Q: What does r²SCAN+U give for Fe₄La₃O₁₂Y (space group Pm)?
A: The density is 6.36 g/cm³ and the energy above competing phases is 11 meV/atom.

Q: What does r²SCAN+rVV10 give for MgPtS₂ (space group C2/m)?
A: The density is 6.44 g/cm³, the energy above competing phases is 185 meV/atom and the cohesive energy is 4.45 eV/atom.

Q: What does r²SCAN+rVV10 give for HgPd₂Sb₂ (space group P2₁/m) (spin-unpolarized)?
A: The density is 10.10 g/cm³, the cohesive energy is 3.36 eV/atom and the states at Fermi level is 0.389 per eV per atom.

Q: What does r²SCAN give for ThFe5 (space group P6/mmm)?
A: The largest atomic moment is 2.69 μB, the magnetisation is 1.47 T, the size of the spin polarisation at Fermi level is 59 % and the lead of parallel spins over the best other order is 132 meV per magnetic atom.

Q: What does r²SCAN give for N₃TaU₂ (space group P6₃/mmc)?
A: The magnetic moment is 0.00 μB/atom.

Q: What does r²SCAN give for cobaltic fluoride (space group C2/c)?
A: The theoretical least direct gap is 1.10 eV.

Task: estimate the r²SCAN+rVV10 result for B₉Ba₃InO₁₈ (space group P6₃/m).
Answer: magnetic moment 0.00 μB/atom

Q: What does r²SCAN give for PtRu₂Si₂Y (space group Imma)?
A: The theoretical band gap is 0.00 eV.

Q: What does r²SCAN+rVV10 give for AlCs₆Sb₃ (space group P2₁/m)?
A: The volume is 43.5 Å³/atom.
In experiments on it, the volume is 44.02 Å³/atom (diffraction).

Q: What does r²SCAN give for GaLiSc₂ (space group Fm3̄m)?
A: The formation energy is -0.37 eV/atom.

Task: estimate the GGA-PBE result for Dy₂IO₄Y (space group Cmcm).
Answer: volume 18.1 Å³/atom

Task: estimate the r²SCAN+D4 result for N₄O₃S₄ (space group Cm).
Answer: formation energy 0.19 eV/atom